Pd2Cu3Zn4In in Cmmm, orthorhombic / DFT (r2SCAN) / volume 13.9 Å³ per atom
Li2NiH2 in I4/mmm / DFT (r2SCAN) (remark: the magnetic order is undecided) / largest atomic moment 0.26 μB / magnetisation 0.04 T / size of the spin polarisation at Fermi level 2 % / lead of parallel spins over the best other order 1 meV per magnetic atom
Na4Mg4Bi3Sb in Pmc2_1, orthorhombic / a learned potential, at 300 K with vibrations, on a structure that the potential relaxed and DFT didn't / volume at 300 K with vibrations by a learned potential 27.38 Å³ per atom
LiCuAl in Imma / DFT (r2SCAN) / share of sunlight that a flat surface absorbs 30 % / plasmonic quality −ε1/ε2 at 250 nm 0.84 / reflectance at 250 nm 52 % / transmittance of daylight through a film 10 nm thick 24 %
TiAl3-type Pd3In in I4/mmm, tetragonal / r²SCAN with the coupling to phonons / Sommerfeld coefficient γ in r2SCAN 3.67 mJ/(mol K²)
NaNbN2 in R-3m, rhombohedral / r²SCANh / energy of formation -0.99 eV per atom
RbPbCl3 in R3c, rhombohedral / r²SCAN, of the electrons alone, at long wavelengths / birefringence 0.039 / refractive index 1.831
CaAg in Cmcm, orthorhombic / DFT (r2SCAN) / spin polarisation of the current, negative for the minority spin 0.0 %
LaAuSb in P63/mmc / DFT (r2SCAN) / density 9.34 g/cm³ / energy above competing phases 2 meV/atom / cohesive energy 4.42 eV/atom / states at Fermi level 0.04 per eV per atom
Li2MgAl in F-43m, cubic / DFT (r2SCAN) / ratio of the second-greatest to the greatest of the three principal plasma energies 1
Chevrel-phase HgMo6S8 / DFT (r2SCAN) / redness a* less yellowness b* 4
GaS in R-3m, rhombohedral / hybrid DFT (HSE06) / computed least direct gap 2.58 eV [observed: GaS (3-layer polytype, R-3m): band gap = 2.55 eV (film, room-temperature photoluminescence)]